We ran DD-r²SCANH on HfS2 (Fd-3m) and found that its calculated band gap is 1.68 eV. When HfS2 (P-3m1) is measured, the band gap is 1.96 eV (indirect).
When YAu₂Si₂ (I4/mmm) (+6.75% shear strain between [110] and [001]) is calculated with r²SCAN+SOC, the density of states within about 0.2 eV of the Fermi level is 0.232 states/eV per atom, the energy relative to the unstrained cell is 17.24 meV/atom and the shear stress is 4.414 GPa.
When Ta₄W (R3̄m) is calculated with PET-OMAD-S (machine-learned potential) (remark: without LO-TO splitting), the top optical phonon is 169 cm-1.
When Ba₂N₂Cl (C2/c) is calculated with DFT-HSE06, the calculated band gap is 0.00 eV.
When Ba₂As (I4/mmm) is calculated with rMS-RPBEl, the volume is 39.2 Å³/atom. Experiment gives Ba2As (I4/mmm) a volume of 38.07 Å³/atom (diffraction).
When ordered Nb₀.₅Ta₀.₅W₂ (Cmmm) is calculated with PET-OMAD-S (machine-learned potential), the bulk modulus is 246 GPa.
When In₄BP₄Bi (Imm2) is calculated with PET-OMat-S (machine-learned potential), the energy of formation is 0.08 eV/atom.
We ran r²SCAN+SOC on Pd₅Pt (P4/mmm) and found that its density of states within about 0.2 eV of the Fermi level is 1.908 states/eV per atom.
When Au₂In₂PbSb (R3m) is calculated with SevenNet-l3i5 (machine-learned potential), the energy of formation is -0.14 eV/atom.
When Zr₂PtS₂Se₄ (P3m1) is calculated with r²SCAN+rVV10, the lattice constant a is 3.708 Å, the lattice constant c is 17.50 Å, the density is 6.036 g/cm³ and the mean distance to the nearest neighbour is 2.579 Å.
We ran DFT-PBEsol on LuSc₃Hf₂C₄ (C2) and found that its longitudinal speed of sound in a polycrystal is 5.863 km/s, its transverse speed of sound in a polycrystal is 3.552 km/s and its elastic Debye temperature is 471.1 K.
We ran PBEsol+DMFT on MgMo₂Se₄ (Fd3̄m) (remark: not the ground state) and found that its calculated band gap is 0.98 eV.
We ran DFT-r2SCAN on KMg₄As₃ (P4/mmm) (remark: without LO-TO splitting) and found that its top optical phonon is 319 cm-1.
When dimolybdenum carbide (P3̄1m) is calculated with DFT-PBEsol, the density of states within about 0.2 eV of the Fermi level is 0.651 states/eV per atom.
When LaCu₂InO₄ (P3̄m1) (-1.5% biaxial strain in the (0001) plane) is calculated with DFT-HSE06, the volume is 15.7 Å³/atom.
When ordered Hf₀.₅Zr₀.₅S₀.₇₅Se₁.₂₅ (P3m1) (+3% biaxial strain in the (0001) plane) is calculated with rVV10, the volume is 25.8 Å³/atom.
When ordered BeCd₂Se₀.₅Te₂.₅ (P3m1) is calculated with PET-OMat-S (machine-learned potential), the volume is 30.5 Å³/atom.
We ran DFT-PBEsol on TiNiCuZn (F-43m) and found that its lowest optical phonon at the zone centre (negative if imaginary) is 138.0 cm⁻¹, its electron-phonon coupling constant λ is 0.624 and its electrons' mean free path at 300 K is 2.050 nm.
We ran DFT-PBEsol on Hf₂TiN₂ (R3̄m) (+3.38% shear strain between [0001] and [1-100]) and found that its energy relative to the unstrained cell is 4.664 meV/atom and its shear stress is 3.164 GPa.
When CrAlS₃ (Cmc2₁) (on the lattice of CrAlSe3) is calculated with r²SCAN+rVV10, the net moment is 0.60 μB/atom.
When Ir₄Ga₃Ge (P4/mmm) (on the lattice of Co4Ga3Ge) is calculated with DFT-HSE06, the calculated band gap is 0.00 eV.
We ran DFT-r2SCAN on Pb3ZnSeTe3 (Amm2) and found that its mean electron mass is 0.23 m_e.
We ran PET-OMAD-S (machine-learned potential) on beta-mercury sulfide (F4̄3m) (+2.4% shear strain between [110] and [001]) and found that its energy relative to the unstrained cell is 1.081 meV/atom and its shear stress is 0.553 GPa.
When ordered In₀.₈Ga₀.₂P₀.₈Sb₀.₂ (Imm2) is calculated with DFT-HSE06, the calculated smallest direct gap is 0.768 eV.